Simulation summary

We ran GGA-PBEsol on B19 NbPt and found that its volume is 16 Å3/atom. When orthorhombic Mg2N4SiTi (Pmn21) (+1% biaxial strain in the (001) plane) is calculated with PET-MAD-S 1.6 (machine-learned potential), the volume is 12 Å3/atom. When orthorhombic indium niobium oxide (InNbO4) (P21212) is calculated with GGA-PBEsol, the volume is 12 Å3/atom. As measured, InNbO4 (P2/c) has a volume of 11.96 Å³/atom (diffraction). When tetragonal sodium lanthanum titanium oxide (NaLaTi2O6) (P4/mmm) (+1% biaxial strain in the (100) plane) is calculated with GGA-PBEsol, the volume is 12 Å3/atom. We ran HSE06+D3 on cubic Xe (Im-3m) and found that its volume is 73 Å3/atom. When CdP2 (Pna21) (at 1 GPa) is calculated with MACE-MPA-0 (machine-learned potential), the volume is 23 Å3/atom. In experiments on CdP2 (Pna21) at ambient pressure, the volume is 23.07 Å³/atom (diffraction). We ran r²SCAN on La4O3 (I4/mmm) (+0.5% biaxial strain in the (001) plane) and found that its volume is 20 Å3/atom. We ran r²SCAN on trigonal Mg-Y-Al compound Mg2Y3Al (P-3m1) and found that its volume is 26 Å3/atom. When tetragonal Rh-Co-Ni-Al compound Rh6CoNiAl8 (I4/mmm) (+3% biaxial strain in the (001) plane) is calculated with GGA-PBEsol, the volume is 13 Å3/atom. We ran BEEF-vdW on trigonal rhodium germanide (RhGe4) (P3121) and found that its volume is 18 Å3/atom. When hexagonal O3W (P6/mmm) (-1% biaxial strain in the (11-20) plane) is calculated with PET-OMat-S (machine-learned potential), the volume is 15 Å3/atom. Experimentally, unstrained O3W (P6/mmm) has a volume of 14.99 Å³/atom (diffraction). When orthorhombic Gd2GeNi8Si (Immm) is calculated with GGA-PBEsol, the volume is 13 Å3/atom. We ran GGA-PBEsol on rhombohedral ruthenium nickel fluoride (RuNiF6) (R-3) and found that its volume is 12 Å3/atom. When MgZnSSe (P2/m) (at 9 GPa) is calculated with HSE, the volume is 17 Å3/atom. When orthorhombic hafnium sulfide (HfS5) (Cmcm) is calculated with MACE-MPA-0+D3(BJ) (machine-learned potential), the volume is 22 Å3/atom. When Ag3SO4F (P-43m) (-2.4% biaxial strain in the (001) plane) is calculated with GGA-PBEsol, the volume is 13 Å3/atom.